Calculated properties

When interstitial Al in Sc2In4O9 [P-3c1] is calculated with the study of a defect (r2SCAN, against HSE06's band edges), the mid-gap defect formation energy in the most favourable chemical-potential limit is -0.44 eV and the interstitial formation energy at mid-gap (elemental reference) is -4.12 eV. When the (210) facet of Ti6ZnSb [#200] is calculated with PBEsol, the workfunction is 3.9 eV. We ran a hybrid's calculation of manganese's light (HSE06 ΔSCF on r2SCAN+U's structure, scaled to measurement) on K3Ca2SbO6 [#12] and found that its Eem(Mn²⁺) is 1.869 eV. We ran HSE06 on Hg2CdS3 [#9] and found that its theoretical direct gap Eg^dir is 0.95 eV and its theoretical band gap with SOC is 0.94 eV. When BaIr2Sn2 [#129] is calculated with r2SCAN+rVV10, the elongation of the crystal's equilibrium form is 1.01, the degree of flatness of the equilibrium particle shape is 1, the percentage area of the main crystallographic form in the equilibrium habit is 25 %, the average surface energy of the equilibrium crystal shape is 1.19 J m⁻², the energy of formation for a particle 5 nanometres in size is -0.279 eV/atom and the sphericity (Wulff construction) is 0.97. We ran r2SCAN on La4WSi5O18 [Pm] and found that its net magnetic moment μ is 0.1 Bohr magnetons per atom. When a neutral lutetium vacancy defect (Vac_{Lu}) in LuInO3 [#73] (Lu-rich) is calculated with r2SCAN, the formation enthalpy is 13.5 eV. We ran r2SCAN on BaAu2As4 [#70] and found that its formation energy from the elements is -0.5 eV/atom.